Computed values

Nb$_{2}$O$_{5}$ in P2/m
functional: HSE06@PBE
computed smallest direct gap: 4.241 eV
lab value: Nb2O5 (orthorhombic T-phase, Pbam): band gap = 3.42 eV (powder, UV-vis spectroscopy)